formula & space group & case & method & result & experiment \\
\hline
Sn$_{2}$ZrS$_{5}$Se & P3m1 & As$_\text{Se}$, substitution level 1/4 & r2SCAN+D3(BJ) & unit-cell parameter a 3.679 Å; lattice constant c 18.01 Å; avg. dopant–NN distance (3 neighbors) 2.711 Å; volumetric strain based on volume per atom -0.033 % & - \\
Ta$_{2}$S$_{5}$ & C2/m & - & PBE+D3(BJ) & unit-cell parameter a 15.32 Å; b lattice parameter 3.391 Å; lattice constant c 5.644 Å; crystallographic density D$_{x}$ 6.154 g/cm^3; average nearest-neighbor distance 2.405 Å; interaxial angle β in the conventional cell 106.0 degrees & - \\
NbTaLi$_{2}$S$_{6}$ & R3 & - & GGA-PBE & unit-cell parameter a 6.319 Å; lattice constant c 16.93 Å; crystallographic density D$_{x}$ 4.085 g/cm^3; average nearest-neighbor distance 2.373 Å; mean separation ⟨d⟩ between lithium and its 6 closest neighbors 2.595 Å & - \\
vacancy-ordered double perovskite cesium zirconium iodide & - & - & r²SCAN & unit-cell parameter a 11.82 Å & a = 11.613 Å (K2PtCl6 type) \\
MnNb & - & thin (010)-oriented layer, film thickness ~11 Å, {110}-oriented with respect to the parent cubic axes & GGA-PBEsol & unit-cell parameter a 3.105 Å; b lattice parameter 4.067 Å; average nearest-neighbor distance 2.535 Å; distance between the outermost atomic planes 9.137 Å & - \\
Al$_{3}$P$_{2}$As & Imm2 & - & GGA-PBEsol & unit-cell parameter a 3.917 Å; b lattice parameter 11.75 Å; lattice constant c 5.539 Å; crystallographic density D$_{x}$ 2.838 g/cm^3; average nearest-neighbor distance 2.382 Å; mean separation ⟨d⟩ between arsenic and its 4 closest neighbors 2.447 Å & - \\
β-lead monoxide & - & - & r2SCAN+rVV10 & unit-cell parameter a 5.930 Å; b lattice parameter 5.509 Å; lattice constant c 4.706 Å & a = 5.893, b = 5.49, c = 4.753 Å (orthorhombic beta, powder, 295 K, Pbcm setting, neutron diffraction, on the paper's own axes) \\
GeSi$_{3}$O$_{8}$ & Cmmm & - & GGA-PBEsol & unit-cell parameter a 5.987 Å; b lattice parameter 6.033 Å; lattice constant c 5.474 Å; crystallographic density D$_{x}$ 4.785 g/cm^3; average nearest-neighbor distance 1.783 Å; mean separation ⟨d⟩ between germanium and its 6 closest neighbors 1.872 Å & - \\
NbTaN$_{2}$ & Pmm2 & O$_\text{N}$ (site 2 of 4), substitution level 1/12 & GGA-PBEsol & unit-cell parameter a 2.930 Å; b lattice parameter 8.610 Å; lattice constant c 5.074 Å; avg. dopant–NN distance (6 neighbors) 2.243 Å; volumetric strain based on volume per atom 0.166 % & - \\
InScYN$_{3}$ & Imm2 & - & GGA-PBEsol & unit-cell parameter a 3.309 Å; b lattice parameter 4.693 Å; lattice constant c 9.822 Å & - \\
NbS2 & Cm & - & PBE+D3(BJ) & unit-cell parameter a 5.718 Å; b lattice parameter 3.301 Å; lattice constant c 6.177 Å; crystallographic density D$_{x}$ 4.702 g/cm^3; average nearest-neighbor distance 2.464 Å; mean separation ⟨d⟩ between sulfur and its 3 closest neighbors 2.465 Å & NbS2 (rhombohedral, R3m): density = 4.4 g/cm³ (298 K) \\
SnGe2SeTe2 & P3m1 & Br substituting for Se, 1 in 4 & GGA-PBE & unit-cell parameter a 4.261 Å; lattice constant c 11.05 Å; avg. dopant–NN distance (6 neighbors) 3.150 Å; volumetric strain based on volume per atom 1.819 % & - \\
AlGa$_{2}$As$_{2}$Sb & P3m1 & - & GGA-PBE & unit-cell parameter a 4.177 Å; lattice constant c 10.26 Å; crystallographic density D$_{x}$ 4.693 g/cm^3; average nearest-neighbor distance 2.525 Å; shortest interatomic distance 2.490 Å & - \\
alpha-tin(II) selenide & - & - & rVV10 & unit-cell parameter a 11.92 Å; b lattice parameter 4.256 Å; lattice constant c 4.551 Å; crystallographic density D$_{x}$ 5.689 g/cm^3; average nearest-neighbor distance 2.813 Å; average layer spacing d$_{avg}$ 5.958 Å & a = 11.515, b = 4.159, c = 4.451 Å (on the paper's own axes), density = 6.179 g/cm³ \\
GeSi$_{3}$ & P-4m2 & - & GGA-PBEsol & unit-cell parameter a 3.887 Å; lattice constant c 5.496 Å & - \\
AsPI$_{6}$ & R3 & - & PBE+D3(BJ) & unit-cell parameter a 7.012 Å & - \\